DFT results

Q: What does DD-RSH-CAM give for K2PdSe2 (Cmc21) (on the lattice of K2PdS2)?
A: The calculated E_gap is 2.77 eV.

Q: What does SevenNet-l3i5 (machine-learned potential) give for tetragonal CuSnTi₂ (P4/mmm)?
A: The bulk elastic modulus is 113 GPa.

Task: estimate the mBJ result for RbCrF6 (R-3) (-3.6% biaxial strain in the (0001) plane).
Answer: maximum local spin moment 0.821 μ_B

Task: estimate the N12-SX result for trigonal BeCd₂S₃ (P3̄m1).
Answer: calculated E_gap 1.14 eV

Task: estimate the r²SCAN result for hexagonal Ni₂Ge (dinickel germanide) (P6₃/mmc) (+2% (0001) biaxial strain, out-of-plane dimension fixed) (remark: without LO-TO splitting).
Answer: highest Γ-point phonon frequency 264 cm⁻¹

Task: estimate the PET-OMat-S (machine-learned potential) result for CsCl-type RuV.
Answer: formation energy -0.22 eV atom⁻¹

Task: estimate the r²SCAN+SOC result for rhombohedral AsGa₄NP₂ (R3m).
Answer: formation energy -0.32 eV atom⁻¹

Task: estimate the r²SCAN+D3(BJ) result for monoclinic As₂Cu₂Ga₄S₃Se (C2).
Answer: volume per atom 20.2 Å³ per atom

Q: What does r²SCAN give for tetragonal Mo₂V (I4/mmm)?
A: The bulk elastic modulus is 249 GPa.

Task: estimate the HISS result for CuAl2-type AgIn₂ (at 0.5 GPa).
Answer: frequency of the lowest Γ-point optical mode (negative values denote imaginary frequencies) 54.30 cm⁻¹

Task: estimate the r²SCAN result for rhombohedral AgRhS₂ (R3m).
Answer: volume per atom 18.1 Å³ per atom

Q: What does HISS give for cubic In₂Ni (Fm3̄m)?
A: The volume per atom is 19.2 Å³ per atom.

Q: What does r²SCAN+D3(BJ)-ATM give for CsClF6 (R-3) (-1.6% biaxial strain in the (0001) plane)?
A: The strain energy is 1.184 meV per atom and the direction-averaged in-plane stress σ_ip (positive for tension) is -0.749 GPa.

Q: What does EAM (force field) give for Pd5Au2Cu (I4/mmm) (remark: without LO-TO splitting)?
A: The highest Γ-point phonon frequency is 206 cm⁻¹.

Q: What does PET-MAD-S 1.6 (machine-learned potential) give for monoclinic In₂Sn (C2/m) (remark: without LO-TO splitting)?
A: The highest Γ-point phonon frequency is 115 cm⁻¹.

Q: What does HSEsol give for tetragonal Au₂BNiSc (P4/mmm)?
A: The calculated E_gap is 0.00 eV.

Q: What does vdW-DF-C09 give for IrCd2 (Fm-3m) (on the lattice of IrIn2)?
A: The mean density of states in a window of roughly ±0.2 eV centred on E_F is 0.420 states/eV per atom and the average Fermi velocity is 6.161 10⁵ m/s.

Q: What does HSE give for Li4Sr3Ge2N6 (C2/m)?
A: The calculated E_gap is 3.44 eV.

Q: What does PET-OMat-S (machine-learned potential) give for stannite Ag₂GeS₄Zn?
A: The formation energy is -0.37 eV atom⁻¹.
Experimentally, Ag2GeS4Zn (phase not stated) has a formation enthalpy of -449.2 kJ/mol (298 K).

Q: What does r²SCAN+rVV10 give for orthorhombic GaNi₂Y₂ (Immm) (ε_biax = +0.75% in the (001) plane)?
A: The mean density of states in a window of roughly ±0.2 eV centred on E_F is 0.614 states/eV per atom, the strain energy is 1.019 meV per atom and the direction-averaged in-plane stress σ_ip (positive for tension) is 1.171 GPa.

Task: estimate the optPBE-vdW result for hexagonal GeSe₂ (germanium diselenide) (P6₃mc) (ε_biax = -3% in the (0001) plane).
Answer: mean density of states in a window of roughly ±0.2 eV centred on E_F 0.350 states/eV per atom, strain energy 19.31 meV per atom and direction-averaged in-plane stress σ_ip (positive for tension) -4.314 GPa

Task: estimate the DFT-LDA result for Li3ReO4 (I-42m) (at 5 GPa).
Answer: volume per atom 9.7 Å³ per atom

Task: estimate the HSE result for cubic Sn (tin) (Pm3̄n).
Answer: volume per atom 27.7 Å³ per atom
As measured, Sn (I41/amd) has a volume of 27.05 Å³/atom (diffraction).

Task: estimate the MACE-MPA-0 (machine-learned potential) result for NbNiAg (P63/mmc).
Answer: volume per atom 15.2 Å³ per atom

Task: estimate the r²SCAN result for hexagonal Ag₂BaGa₃ (P6/mmm).
Answer: basal-plane resistivity due to electron-phonon scattering at room temperature 27.47 uOhm cm, c-axis ρ_e-ph at room temperature 19.83 uOhm cm, electron-phonon coupling constant λ 0.725 and mean free path of electrons at room temperature 5.839 nm

Task: estimate the DFT-LDA result for YAu2Ge2 (I4/mmm).
Answer: volume per atom 18.8 Å³ per atom

Task: estimate the HISS result for monoclinic CuSe₄W (P2/c).
Answer: volume per atom 19.7 Å³ per atom

Q: What does r²SCAN give for orthorhombic AsB₄PSb₂ (Amm2) (ε_biax = -1.5% in the (010) plane) (remark: without LO-TO splitting)?
A: The highest Γ-point phonon frequency is 718 cm⁻¹.

Q: What does RPA@r²SCAN give for cubic GaO (gallium monoxide) (F4̄3m)?
A: The formation energy is -1.05 eV atom⁻¹.

Q: What does HSE12 give for orthorhombic CoFe₆Ni₂Si₃ (Imm2)?
A: The volume per atom is 11.1 Å³ per atom.

Task: estimate the GGA-PBEsol result for monoclinic Ir₂Ni₂V (C2/m).
Answer: bulk elastic modulus 295 GPa

Task: estimate the MS0 result for Al2B2N2SbAs (Cm).
Answer: mean density of states in a window of roughly ±0.2 eV centred on E_F 0.022 states/eV per atom